Simulation summary

- hexagonal Hf9Re3MnP (space group P6_3/mmc, no. 194): PBE largest single-site spin moment (m_max) 1.240 Bohr magnetons
- trigonal Hf3Mo3C2N4 (space group P-3m1, no. 164), at 20 GPa: PBEsol computed band gap Eg 0.0 eV
- orthorhombic Nb2O5 (space group Cmmm, no. 65): PBEsol volume 14 Å3/atom; vs lab value: Nb2O5 (C2/c): volume 11.91 Å³/atom (diffraction)
- trigonal VAsCl (space group P3m1, no. 156), +1% biaxial strain in the (0001) plane: PBE+D3(BJ) magnetic moment per atom 0.1 μB per atom
- trigonal In2PAs (space group P3m1, no. 156): r2SCAN+rVV10 volume 27 Å3/atom
- tetragonal SnSiGe2 (space group I-42d, no. 122): SCAN volume 25 Å3/atom
- triclinic ZrGe2SiO8 (space group P1, no. 1): PW91 computed band gap Eg 4.3 eV
- orthorhombic Zn2Cd4SeTe5 (space group Pmm2, no. 25), +1.6% biaxial strain in the (010) plane: r²SCAN volume 32 Å3/atom
- monoclinic W4SeTe7 (space group Pm, no. 6), +1.5% biaxial strain in the (001) plane: r2SCAN+D3(BJ) computed band gap Eg 0.0 eV
- tetragonal Rb2HgF4 (space group I4/mmm, no. 139), on the lattice of Cs2HgF4: PBE0@PBE computed band gap Eg 4.4 eV
- orthorhombic W3Ag2 (space group Fmmm, no. 69), +2.4% biaxial strain in the (100) plane: EAM (force field) E(ε) − E(0) 15.71 meV/atom, half-trace of the in-plane stress tensor (compression negative) 6.013 GPa
- hexagonal TaNb2C3 (space group P-6m2, no. 187): PBEsol volume 13 Å3/atom